1. Li3Cu (Pmm2): PET-OMAD-S (machine-learned potential) formation energy from the elements 0.1 eV per atom
2. barium metatantalate (#55): PBEsol bulk modulus B 132 GPa
3. calcium trisulfide (#41): LDA formation energy from the elements -1.2 eV per atom
4. LuRb2S4Sc (#164): optB86b-vdW atomic volume 25 Å³/atom
5. Al3AsP2 (#44), (001) biaxial strain, ε = -1.6%: GFN1-xTB (tight binding) strain energy Es 3.461 meV per atom, mean in-plane stress (negative in compression) -1.651 GPa
6. AlSiSrZn2 (#44): HSE06 D(E) averaged from about 0.2 eV below to about 0.2 eV above EF 0.182 states/eV per atom, shear modulus (VRH average) 50.54 GPa, modulus of elasticity (Hill average) 119.3 GPa, VRH Poisson's ratio 0.180, longitudinal wave speed cL in a polycrystal 5.331 km/s, polycrystalline transverse sound velocity 3.329 km/s
7. Mg2STe (#160), (0001) in-plane biaxial strain of +4.5%, no out-of-plane cell relaxation: r2SCAN strain energy Es 33.69 meV per atom, mean in-plane stress (negative in compression) 3.962 GPa
8. stannite CdCu2SiTe4: r2SCAN highest zone-center phonon frequency of the computed cell 350.2 1/cm
9. FeB-type MnB (Pnma), +1% biaxial strain in the (100) plane: PBEsol atomic volume 8 Å³/atom [lab value: unstrained MnB (Pnma): volume = 8.58 Å³/atom (diffraction)]
10. In2Nb5Ta (#139): r2SCAN (remark: without LO-TO splitting) maximum zone-center phonon frequency (no LO-TO splitting) 234 1/cm
11. CN4Nb5 (#187): PBEsol lowest zone-center optical phonon frequency (negative if imaginary) 110.6 1/cm, phonon-limited in-plane resistivity ρab at 300 K 16.10 micro-ohm cm, ρph(300 K) along c 47.29 micro-ohm cm, electron-phonon coupling strength λ 0.194, 300 K electron mean free path 10.86 nm
12. MnPt4 (I4/m): r2SCAN+SOC (remark: not the ground state) total magnetic moment per atom 1.0 Bohr magnetons per atom
13. Br2HfI4Ru (#12): HSE06+D3 highest zone-center phonon frequency of the computed cell 240.3 1/cm
14. Co2CuTa (#71): HSE06 atomic volume 12 Å³/atom
15. BiIn2S6Sb (#31): PBEsol bulk modulus B 36 GPa
16. CoNiZr2 (#11), at 8 GPa: PBEsol+DMFT maximum long-time d-shell magnetic moment in the paramagnetic phase 0.052 μ_B, largest instantaneous d-electron local moment 1.413 μ_B, QP mass enhancement 1.091
17. HfS5SeZr2 (#156): LDA atomic volume 21 Å³/atom
18. C2HfSc (#194): HSE06 formation energy from the elements -0.6 eV per atom
19. Ti2Si5C7 (R3m): GFN1-xTB (tight binding) conduction-band effective mass 1.41 mₑ
20. AlAuPt2 (#123): optPBE-vdW D(E) averaged from about 0.2 eV below to about 0.2 eV above EF 0.157 states/eV per atom
21. BaCuLaO4 (#107), (001) biaxial strain, ε = +3%: PBEsol lowest zone-center optical phonon frequency (negative if imaginary) 73.90 1/cm
22. silicon phosphide (#107), keeping the GeP lattice: HISS D(E) averaged from about 0.2 eV below to about 0.2 eV above EF 0.168 states/eV per atom, ⟨vF⟩ 17.20 10⁵ m/s
23. AlMn3Si2 (#65), keeping the Mn3Ga2Al lattice: r2SCAN average nearest-neighbor distance 2.639 Å, ⟨dNN⟩ (Si site, 12-fold coordination) 2.665 Å
24. NScTi (#187), keeping the ScZrN lattice: r2SCAN average nearest-neighbor distance 2.363 Å, mean radius of the first coordination shell around the titanium site 2.973 Å